Calculated properties

compound & symmetry & system & method & remark & theoretical E$_g$ [eV] & measured \\
\hline
GaSF & #58 & two-dimensional (2D) nanosheet, 4 ML & HISS & - & 5.37 & - \\
TiNbRh$_6$In$_4$ & #139 & - & HSE12s & - & 0.00 & - \\
Fe$_2$Co$_3$Ni$_2$ & - & slab cut parallel to the (100) plane, ca. 8 Å thick, in the ordered crystal's own setting, outermost Fe sites occupied by Mn & HSEsol & - & 0.00 & - \\
Mo$_2$S$_3$Te & #26 & two-dimensional (2D) nanosheet, 2 ML & rVV10 & - & 0.38 & - \\
TcP$_3$(010) slab & #62 & 7.7 Å thick & rVV10 & - & 0.00 & - \\
Cs2RbScF6 & Fm-3m & (110) surface, 9.9 Å film & HISS+SOC & - & 8.07 & - \\
Zr$_2$TiPt$_4$Si$_4$ & #71 & - & DFT (PBEsol) & - & 0.00 & - \\
RuInO$_4$ & - & slab cut parallel to the (001) plane, ca. 8 Å thick, in the ordered crystal's own setting, outermost O sites occupied by S & hybrid DFT (HSE06) & - & 0.00 & - \\
VMoF$_6$(10$\bar{1}$0) slab & #148 & 4.5 Å thick & HISS & - & 2.99 & - \\
Ag$_5$In$_2$Sn$_2$(010) slab & #2 & 5.1 Å thick & hybrid DFT (HSE06) & - & 0.00 & - \\
Sr$_3$Rh$_4$Zn$_2$ & - & slab cut parallel to the (001) plane, ca. 8 Å thick, in the ordered crystal's own setting, outermost Rh sites occupied by Pt & DFT (PBEsol) & - & 0.00 & - \\
In$_4$GaN$_5$(100) slab & #44 & 5.2 Å thick & DFT (LDA) & - & 0.50 & Ga0.2In0.8N (alloy, P63mc): band gap 0.98 eV (film, 10 K, photoluminescence) \\
MgCd$_2$HgTe$_4$ & - & slab cut parallel to the (11$\bar{2}$0) plane, ~9 Å thick & BEEF-vdW & - & 1.39 & - \\
V$_3$Te$_2$ & #139 & two-dimensional (2D) nanosheet, 2 ML & rVV10 & - & 0.00 & - \\
SnGeSeS & Pc & - & hybrid DFT (HSE06) & - & 1.23 & - \\
KGeF$_2$Cl(010) slab & #11 & 5.9 Å thick & hybrid DFT (HSE06) & - & 5.13 & - \\
VMo & #59 & - & hybrid DFT (HSE06) & - & 0.00 & - \\
Zr2ZnSi & Amm2 & (010) surface, 5.7 Å film & hybrid DFT (HSE06) & - & 0.00 & - \\
Pt$_5$NiCu$_6$ & #71 & - & hybrid DFT (HSE06) & - & 0.00 & - \\
Ta$_8$Rh(100) slab & #139 & 9.7 Å thick & hybrid DFT (HSE06) & - & 0.00 & - \\
Ti3In2 & R-3m & (10-11) surface, 11.7 Å film & DFT (r2SCAN) & doubtful & 0.00 & - \\
Hg$_2$Zn$_2$S$_3$Se(010) slab & #8 & 6.0 Å thick & WC & - & 2.04 & - \\
TeAsCl & #186 & two-dimensional (2D) nanosheet, 5 ML & HISS & - & 0.00 & - \\
Rb3K3Cd6As5P & P31m & - & CAM-B3LYP & - & 2.83 & - \\